First-principles data

At the HSE06 level, CsCl-type PbSe shows a V/N of 26.4 Å³/atom. In experiments on PbSe (Fm-3m), the volume is 28.71 Å³/atom (diffraction).

According to PBEsol, Sr2IrInO6 in C2/m has a V/N of 13.1 Å³/atom.

At the r2SCAN level, LaV2B2 in I4/mmm shows a mass per unit volume of 5.614 g/cm^3, a mean nearest-neighbour (NN) spacing of 2.365 angstrom, an a-axis lattice constant of 3.707 angstrom, a c of 11.30 angstrom and a mean distance between the vanadium site and the 4 closest atoms of 2.177 angstrom.

At the PBEsol level, δ′-Ti2N (biaxially strained by +0.75% in the (110) plane) shows a V/N of 12.4 Å³/atom. Experimentally, unstrained Ti2N (I41/amd) has a volume of 12.58 Å³/atom (diffraction).

At the vdW-DF3-opt1 level, GeSc2HfO6 in P-6m2 shows a density of states within about 0.2 eV of the Fermi energy of 0.170 states/eV per atom.

At the SevenNet-0 (machine-learned potential) level, MgTiO3 in Cmcm shows a wavenumber of the lowest-lying optical phonon at the Brillouin zone centre (negative if imaginary) of -70.04 cm⁻¹.

According to vdW-DF-cx, MnNiCl6 in P-31m (remark: doubtful) has an electron effective mass of 2.54 m_e.

According to r2SCAN, PuGe3 in Pm-3m (remark: not the ground state) has a density of states within about 0.4 eV of the Fermi energy of 0.728 states/eV per atom and a largest on-site spin moment of 4.804 μ_B.

At the LDA level, FeCo6Ge in P-6m2 shows a ΔEf of -0.05 eV atom⁻¹.

At the r2SCAN level, HgMnSeTe in P3m1 (constrained to the HgZnSeTe lattice) shows a mean nearest-neighbour (NN) spacing of 2.637 angstrom and a mean distance between the manganese site and the 4 closest atoms of 2.650 angstrom.

At the HSE06+D3 level, CuNCO in P2_1/m shows a V/N of 14.5 Å³/atom.

At the rev-vdW-DF2 level, Ti2Ta2Nb2C3 in C2/m (biaxially strained by -0.75% in the (001) plane) shows a theoretical E_gap of 0.00 eV.

At the HSE06 level, Ti2FePd9 in P4/mmm (under +3% shear between [001] and [100]) (remark: doubtful: the cell isn't fully relaxed) shows a total magnetic moment per atom of 0.34 μB per atom.

According to PBEsol, stannite Cu2ZnGeS4 in I-42m has a V/N of 18.3 Å³/atom.

According to HSE06, Ba4CdO5 in I4/m (on the lattice of Ba4SrO5) (remark: doubtful) has an orientationally averaged effective hole mass (harmonic average) of 2.410 m_e.

According to PBEsol, In3Al2N2P3 in R3m has a ΔEf of -0.25 eV atom⁻¹.

At the B1WC level, Mg2ZnBN3 in P63/mmc shows a V/N of 11.9 Å³/atom.

At the GFN1-xTB (tight binding) level, AlB4N5 in I-4m2 (biaxially strained by -0.5% in the (100) plane) shows a V/N of 6.8 Å³/atom.

At the PET-OMat-S (machine-learned potential) level, La4Au3Ge in Pmm2 shows a bulk modulus B0 of 60 GPa.

According to PBEsol+D3(BJ), HgCd7S6Se2 in P3m1 has an electron effective mass of 0.09 m_e.

According to r2SCAN, Nb3Co4Ge4 in Immm has a mass per unit volume of 8.827 g/cm^3, a mean nearest-neighbour (NN) spacing of 2.421 angstrom, an a-axis lattice constant of 3.765 angstrom, a b-axis lattice constant of 6.473 angstrom, a c of 12.43 angstrom and a first-shell ⟨d⟩ at the Nb site of 2.749 angstrom.

At the MACE-MPA-0 (machine-learned potential) level, Sc2FeCo3 in R-3m (remark: without LO-TO splitting) shows a top zone-centre optical mode of 291 cm⁻¹.

At the HSE12s level, LaHfPO6 in P312 shows a theoretical E_gap of 5.35 eV.

At the MACE-MPA-0 (machine-learned potential) level, Mg4Ge3Se5Te2 in R3m (-1% biaxial strain in the (0001) plane) shows an E_strained − E_unstrained of 1.430 meV per atom and a mean in-plane stress σ∥ (positive = tensile) of -0.985 GPa.

At the SevenNet-l3i5 (machine-learned potential) level, Cu2STe in R3m shows a wavenumber of the lowest-lying optical phonon at the Brillouin zone centre (negative if imaginary) of 21.24 cm⁻¹.

At the r2SCAN level, Mg3Y3PtCu2 in P-62m (under 8 GPa) shows an a-axis lattice constant of 7.119 angstrom, a c of 3.994 angstrom, a mass per unit volume of 6.270 g/cm^3, a mean nearest-neighbour (NN) spacing of 2.764 angstrom, a min. Mg–1NN distance of 2.647 angstrom and a longest Mg bond length in the first coordination shell of 3.246 angstrom.

At the r2SCAN level, PbFe4As10O22 in P-1 (-0.5% biaxial strain in the (001) plane) (remark: not the ground state) shows a largest on-site spin moment of 4.083 μ_B.

At the PBEsol level, PdAuSn in F-43m (constrained to the AgAuSn lattice) shows a theoretical E_gap of 0.00 eV.

At the AM05+U level, Cu2B2S3Se in Pc (under uniaxial strain of +3% in the [100] direction) shows a V/N of 14.7 Å³/atom.

According to r2SCAN, SrPd5Ge2 in Immm (under 12 GPa) has a longest Pd bond length in the first coordination shell of 2.878 angstrom and a volumetric change of -8.191 %.

At the LDA level, Y2Rh5P2 in P4/mmm shows a theoretical E_gap of 0.00 eV.

At the PBEsol level, NaCrS2 in P-3m1 shows a V/N of 17.5 Å³/atom. As measured, NaCrS2 (R-3m) has a volume of 17.77 Å³/atom (300 K, diffraction).